compound	symmetry	case	functional	remark	result	experiment
cubic KMnF3	-	spins ferromagnetic	DFT-PBEsol	-	calculated band gap 1.04 eV	-
MgSiN2	P3m1	at 12 GPa	PW91	-	calculated band gap 1.96 eV	MgSiN2 (wurtzite-type superstructure, orthorhombic, Pna21) at ambient pressure: band gap 5.6 eV (powder, X-ray absorption and emission spectroscopy)
ordered Sr0.5Ca0.5ZrO3	P4/mmm	-	DFT-r2SCAN	-	lattice constant a 4.130 Å; lattice constant c 8.258 Å; density 4.788 g/cm³; mean distance to the nearest neighbour 2.230 Å	-
GaBAsSb	R3m	at 1 GPa	DFT-r2SCAN	-	density of states within about 0.2 eV of the Fermi level 0.341 states/eV per atom; mean Fermi velocity 9.326 10⁵ m/s	-
ordered Sn1.5Si3.5C	P3m1	at 8 GPa	PET-OMAD-S (machine-learned potential)	-	volume 19.0 Å³ per atom	-
PbZn5SeTe5	P3m1	-	DFT-PBE	-	formation energy -0.42 eV per atom	-
ordered Cd0.5Zn0.5Se0.5Te0.5	R3m	-	DFT-PBE	without LO-TO splitting	highest zone-center phonon 195 cm⁻¹	-
W3Mo	P2/m	-1.5% uniaxial strain along [100]	DFT (LDA)	-	volume 15.3 Å³ per atom	-
ordered NaMg0.5Zn0.5As	P-4m2	-1% biaxial strain in the (001) plane	DFT-PBEsol	-	volume 20.8 Å³ per atom	-
Ta2Mo2O11	R-3m	at 8 GPa	PBE+D3(BJ)	without LO-TO splitting	highest zone-center phonon 1066 cm⁻¹	-
Pt2Ni2GeSi3	Pm	-	PET-OMat-S (machine-learned potential)	-	volume 14.1 Å³ per atom	-
HfTi2NbN4	P2/m	-	MACE-MPA-0 (machine-learned potential)	-	volume 10.4 Å³ per atom	-
Ag6InSn	P4/mmm	-	SevenNet-0 (machine-learned potential)	-	bulk modulus 74 GPa	-
Ba2SrTi3O9	Cm	-0.5% biaxial strain in the (001) plane	MACE-MPA-0+D3(BJ) (machine-learned potential)	-	energy relative to the unstrained cell 0.604 meV/atom; mean in-plane stress, positive in tension -1.555 GPa	-
MgBi2TiO6	R-3	+1% biaxial strain in the (0001) plane	SevenNet-0 (machine-learned potential)	-	energy relative to the unstrained cell 1.868 meV/atom; mean in-plane stress, positive in tension 2.289 GPa	-
Ti2Nb2CN3	Pmmm	+2% biaxial strain in the (100) plane	RPBE	doubtful: the k-mesh, or the interpolation on it, may be too coarse	density of states within about 0.2 eV of the Fermi level 0.409 states/eV per atom	-